{"formula": "PbV₂O₆", "sg": "C2/m, No. 12", "case": "under biaxial strain of +1% in the (001) plane", "xc": "HSE06", "theoretical E_gap [eV]": 3.3, "experiment": "unstrained PbV2O6 (Pnma): band gap = 2.6 eV"}
{"formula": "Cd₇ZnS₄Te₄", "sg": "R3m, No. 160", "case": "+3% strain along [0001], no Poisson relaxation", "xc": "PBE", "theoretical E_gap [eV]": 0.0}
{"formula": "Cd₄Hg₂SSe₅", "sg": "P3m1, No. 156", "case": "under biaxial strain of +0.8% in the (112̄0) plane", "xc": "HSE06+D3(BJ)", "theoretical E_gap [eV]": 0.6}
{"formula": "WMoO₆", "sg": "P4/mmm, No. 123", "xc": "LDA (VWN)", "theoretical E_gap [eV]": 0.0}
{"formula": "Hf₂ZrS₃Se₃", "sg": "P3m1, No. 156", "case": "under biaxial strain of +1.5% in the (0001) plane", "xc": "rev-vdW-DF2", "theoretical E_gap [eV]": 0.3}
{"formula": "Ba₂LaNbO₆", "sg": "P4/mmm, No. 123", "case": "at 7.5 GPa", "xc": "HSE03", "theoretical E_gap [eV]": 0.0}
{"formula": "PbSi₂C₃", "sg": "P3m1, No. 156", "xc": "HSE06@PBE", "theoretical E_gap [eV]": 1.2}
{"formula": "YPb2TaO6", "sg": "P4/mmm", "case": "at 12 GPa", "xc": "PBE0@PBE", "theoretical E_gap [eV]": 3.9}
{"formula": "In₄SbAs₃", "sg": "P4̄3m, No. 215", "xc": "r2SCAN+D3(BJ)", "theoretical E_gap [eV]": 0.0}
{"formula": "AlB3P4", "sg": "P-43m", "case": "+0.5% uniaxial strain along [111]", "xc": "B3PW91", "theoretical E_gap [eV]": 2.3}
{"formula": "CdZnGa₄O₈", "sg": "C2/m, No. 12", "case": "under biaxial strain of +1% in the (001) plane", "xc": "PBE+D3", "theoretical E_gap [eV]": 0.7}
{"formula": "Ti₂Ag", "sg": "I4/mmm, No. 139", "case": "keeping the Zr₂Ag lattice", "xc": "optB88-vdW", "theoretical E_gap [eV]": 0.0}
{"formula": "GaP", "sg": "P6₃mc, No. 186", "case": "keeping the InP lattice", "xc": "HSE06", "theoretical E_gap [eV]": 0.4, "experiment": "unstrained GaP (sphalerite, F-43m): band gap = 2.24 eV (298 K)"}
{"formula": "ZnSnS₂", "case": "atomically thin sheet", "xc": "HSE06", "theoretical E_gap [eV]": 2.4}
{"formula": "Li₂TaNbO₆", "sg": "R3, No. 146", "xc": "HSE06@PBE", "theoretical E_gap [eV]": 5.5}
{"formula": "In₄PSb₃", "sg": "Cm, No. 8", "xc": "LAK", "theoretical E_gap [eV]": 0.2}